Compound  Space group  Case  experimental value  Theory  Remark  Result
Sr-Sc-Cu compound SrScCu10  #191  pressurized to 16 GPa  -  PBE  -  N(E) within ~0.4 eV of E_F 0.472 states/eV per atom
potassium cobalt fluoride KCoF3  #123  -  ordered moment 3.33 μB (powder, for Co, neutron diffraction)  r2SCAN  doubtful: the run may have ended in a false, metastable or unconverged electronic or spin state  N(E) within ~0.4 eV of E_F 0.699 states/eV per atom; largest atomic spin magnetic moment 2.731 μ_B